[an optimally tuned hybrid (PBE-based, with a spin-orbit correction)] MoAg2K8S8 [No. 5]: calculated E_g^dir − E_g (optimally tuned hybrid) = 0.03 eV
[r2SCAN] ZrCaO [No. 129]: formation energy from the elements = -2.10 eV per atom
[HSE06] MgSc2S4 [C2/m]: calculated smallest direct band-gap energy E_g,dir = 2.22 eV [experiment: MgSc2S4 (Fd-3m): band gap = 3.0 eV (powder, 300 K, optical)]
[r2SCAN+rVV10] AuZn2Bi [P4/nmm]: volume per atom = 20.8 Å³ per atom
[r2SCAN] MgCu4O3 [No. 115]: maximum local magnetic moment = 0.56 Bohr magnetons, net magnetization = 0.00 T, magnitude of the spin polarization at the Fermi level = 0.00 %, E(lowest non-FM order) − E(FM) = -32 meV per magnetic atom
[r2SCAN+rVV10] CoS [R3m], no spin: volume per atom = 12.9 Å³ per atom [experiment: CoS (P63/mmc): volume = 12.66 Å³/atom (diffraction)]
[r2SCAN] PdCoGe [No. 129]: maximum local magnetic moment = 1.20 Bohr magnetons, net magnetization = 0.00 T, magnitude of the spin polarization at the Fermi level = 0.00 %, E(lowest non-FM order) − E(FM) = -12 meV per magnetic atom
[r2SCAN+rVV10] AuO [No. 14], without spin polarization: theoretical density = 12.30 g/cm^3, crystal binding energy relative to isolated atoms = 3.45 eV per atom